- antiperovskite Y3TlC in Pm-3m: DFT-r2SCAN density 6.779 g/cm^3, mean nearest-neighbour distance 2.658 angstrom, a 4.910 angstrom, average nearest-neighbor distance at the 2-coordinate Y site 2.455 angstrom
- NaTlAu2I4 in I222: DFT-HSE06 density 5.877 g/cm^3, mean nearest-neighbour distance 2.796 angstrom, a 7.916 angstrom, cell parameter along the b axis 8.992 angstrom, c lattice constant 8.962 angstrom, average nearest-neighbor distance at the 8-coordinate Na site 3.680 angstrom
- monoclinic Se7Si5 in C2/m, #12: DFT-PBEsol density 4.677 g/cm^3, mean nearest-neighbour distance 2.488 angstrom, a 12.22 angstrom, cell parameter along the b axis 3.598 angstrom, c lattice constant 11.53 angstrom, interaxial angle β in the conventional cell 103.7 degrees
- monoclinic AlMg2Zn in P2_1/m, #11, P21/m order with 0% unlike pairs: DFT-r2SCAN density 3.143 g/cm^3, mean nearest-neighbour distance 2.738 angstrom
- monoclinic Al2Ga2In2N5Sb in C2, #5: DFT-r2SCAN density 5.811 g/cm^3, mean nearest-neighbour distance 2.032 angstrom, a 6.910 angstrom, cell parameter along the b axis 29.23 angstrom, c lattice constant 4.898 angstrom, interaxial angle β in the conventional cell 134.7 degrees
- rhombohedral CoF6Ga in R-3, #148: DFT-r2SCAN density 4.356 g/cm^3, mean nearest-neighbour distance 1.899 angstrom, a 4.922 angstrom, c lattice constant 13.22 angstrom, average nearest-neighbor distance at the 6-coordinate Ga site 1.897 angstrom
- orthorhombic Au5Fe in Cmmm, #65: DFT-PBEsol (remark: not the ground state) density 17.68 g/cm^3, mean nearest-neighbour distance 2.802 angstrom, a 4.038 angstrom, cell parameter along the b axis 12.28 angstrom, c lattice constant 3.941 angstrom, average nearest-neighbor distance at the 12-coordinate Au site 2.851 angstrom
- orthorhombic GaInN4Y2 in Cmmm, #65: DFT-HSE06 density 6.537 g/cm^3, average nearest-neighbor distance at the 6-coordinate Ga site 2.351 angstrom
- rhombohedral S3Si2 in R-3, #148: r²SCAN+rVV10 density 2.487 g/cm^3, mean nearest-neighbour distance 2.299 angstrom, a 5.805 angstrom, c lattice constant 20.91 angstrom, average distance from the Si site to its first coordination shell 2.306 angstrom
- tetragonal O4PtZr in I4_1md, #109: DFT-HSE06 density 8.205 g/cm^3, mean nearest-neighbour distance 2.004 angstrom, a 6.678 angstrom, c lattice constant 6.359 angstrom, average nearest-neighbor distance at the 6-coordinate Zr site 2.077 angstrom
- tetragonal CoLiPbZr in P4_2/mmc, #131: DFT-r2SCAN density 9.114 g/cm^3, mean nearest-neighbour distance 2.783 angstrom
- trigonal CuPd2Sc3 in P-3m1, #164: DFT-r2SCAN density 6.467 g/cm^3, mean nearest-neighbour distance 2.825 angstrom, a 4.632 angstrom, c lattice constant 11.37 angstrom, average distance from the Pd site to its first coordination shell 2.962 angstrom
- La4Pd3Rh in Cm, Cc order: DFT-r2SCAN density 8.078 g/cm^3, mean nearest-neighbour distance 2.984 angstrom, a 11.84 angstrom, cell parameter along the b axis 9.068 angstrom, c lattice constant 3.973 angstrom, interaxial angle β in the conventional cell 109.6 degrees
- rhombohedral Mg7S5Se2 in R-3m, #166: DFT-r2SCAN density 3.164 g/cm^3, mean nearest-neighbour distance 2.626 angstrom, a 3.727 angstrom, c lattice constant 63.92 angstrom, average nearest-neighbor distance at the 6-coordinate Mg site 2.636 angstrom
- Lu6ZnAl5 in Cmmm: DFT-r2SCAN density 8.125 g/cm^3, mean nearest-neighbour distance 3.009 angstrom, a 4.935 angstrom, cell parameter along the b axis 14.82 angstrom, c lattice constant 6.989 angstrom, average distance from the Lu site to its first coordination shell 3.115 angstrom
- HfCo2Ni2Al3 in P-4m2: DFT-r2SCAN density 8.165 g/cm^3, mean nearest-neighbour distance 2.508 angstrom, a 4.126 angstrom, c lattice constant 5.909 angstrom, average distance from the Al site to its first coordination shell 2.604 angstrom
- rhombohedral W2Zr5 in R-3m, #166: DFT-r2SCAN density 9.437 g/cm^3, mean nearest-neighbour distance 2.720 angstrom, a 4.957 angstrom, c lattice constant 20.43 angstrom, average nearest-neighbor distance at the 8-coordinate Zr site 3.047 angstrom
- orthorhombic BeMg4Se3Te2 in Imm2, #44: DFT-r2SCAN density 3.691 g/cm^3, mean nearest-neighbour distance 2.562 angstrom, a 4.189 angstrom, cell parameter along the b axis 4.225 angstrom, c lattice constant 30.42 angstrom, average nearest-neighbor distance at the 4-coordinate Mg site 2.640 angstrom
- Al4SbAs3 in Amm2: DFT-r2SCAN density 3.856 g/cm^3, mean nearest-neighbour distance 2.486 angstrom, a 4.103 angstrom, cell parameter along the b axis 8.214 angstrom, c lattice constant 11.62 angstrom, average nearest-neighbor distance at the 4-coordinate Sb site 2.603 angstrom
- rhombohedral HfMoSe6Zr in R3, #146: r²SCAN+D3(BJ) density 6.486 g/cm^3, mean nearest-neighbour distance 2.618 angstrom, a 6.346 angstrom, c lattice constant 18.48 angstrom, average nearest-neighbor distance at the 6-coordinate Mo site 2.606 angstrom
- orthorhombic BaGa2Zn in Cmcm, #63: DFT-PBEsol density 6.340 g/cm^3, mean nearest-neighbour distance 2.768 angstrom, a 4.978 angstrom, cell parameter along the b axis 10.80 angstrom, c lattice constant 6.667 angstrom, average nearest-neighbor distance at the 17-coordinate Ba site 3.470 angstrom
- rhombohedral Ca4NiSe6 in R-3c, #167: DFT-r2SCAN density 4.306 g/cm^3, mean nearest-neighbour distance 2.658 angstrom, a 11.46 angstrom, c lattice constant 14.09 angstrom, average distance from the Se site to its first coordination shell 2.498 angstrom
- rhombohedral PdPt3Te8 in R-3m, #166: r²SCAN+D3(BJ) density 8.831 g/cm^3, mean nearest-neighbour distance 2.683 angstrom, a 7.932 angstrom, c lattice constant 17.73 angstrom, average nearest-neighbor distance at the 3-coordinate Te site 2.686 angstrom
- trigonal Au2CoInPd in P3m1, #156: DFT-PBEsol density 12.85 g/cm^3, mean nearest-neighbour distance 2.601 angstrom, a 4.298 angstrom, c lattice constant 5.446 angstrom, average nearest-neighbor distance at the 8-coordinate Pd site 2.791 angstrom
- rhombohedral HfMg2O6Sb in R3, #146: DFT-r2SCAN density 6.430 g/cm^3, mean nearest-neighbour distance 2.046 angstrom, a 5.296 angstrom, c lattice constant 14.19 angstrom, average nearest-neighbor distance at the 6-coordinate Sb site 2.141 angstrom
- paraelectric LiNbO3 in R-3c: DFT-PBEsol density 4.641 g/cm^3, mean nearest-neighbour distance 1.970 angstrom, a 5.182 angstrom, c lattice constant 13.65 angstrom, average nearest-neighbor distance at the 6-coordinate Nb site 1.980 angstrom [measured: a = 5.138, c = 13.499 Å (diffraction); LiNbO3 (R3c): density = 4.7 g/cm³ (single crystal, Li-deficient)]
- orthorhombic Al6Co5Pt in Cmmm, #65: DFT-PBEsol density 7.639 g/cm^3, mean nearest-neighbour distance 2.441 angstrom, a 4.051 angstrom, cell parameter along the b axis 12.15 angstrom, c lattice constant 5.755 angstrom, average nearest-neighbor distance at the 8-coordinate Pt site 2.545 angstrom
- cubic AlNiRu2 in Fm-3m, #225, +1% biaxial strain in the (001) plane: DFT-r2SCAN density 9.322 g/cm^3, mean nearest-neighbour distance 2.554 angstrom, shortest center-to-vertex distance in the Ni coordination polyhedron 2.554 angstrom, distance from Ni to its farthest first-shell neighbor 2.554 angstrom, out-of-plane strain normal to (001) -1.247 %
- tetragonal GaRu8 in I4/mmm, #139: DFT-r2SCAN density 11.80 g/cm^3, mean nearest-neighbour distance 2.603 angstrom, a 8.076 angstrom, c lattice constant 3.791 angstrom, average nearest-neighbor distance at the 12-coordinate Ru site 2.683 angstrom
- monoclinic Bi5PSc6 in C2/m, #12: DFT-r2SCAN density 7.252 g/cm^3, mean nearest-neighbour distance 2.841 angstrom, a 7.243 angstrom, cell parameter along the b axis 12.51 angstrom, c lattice constant 7.217 angstrom, interaxial angle β in the conventional cell 109.6 degrees
- rhombohedral Se3TeV2 in R3m, #160: rVV10 density 5.810 g/cm^3, mean nearest-neighbour distance 2.562 angstrom, a 3.451 angstrom, c lattice constant 38.78 angstrom, average nearest-neighbor distance at the 6-coordinate V site 2.582 angstrom
- trigonal GeSe3Sn in P-31m, #162: r²SCAN+rVV10 density 5.476 g/cm^3, mean nearest-neighbour distance 2.469 angstrom, a 6.676 angstrom, c lattice constant 6.728 angstrom, average distance from the Se site to its first coordination shell 2.362 angstrom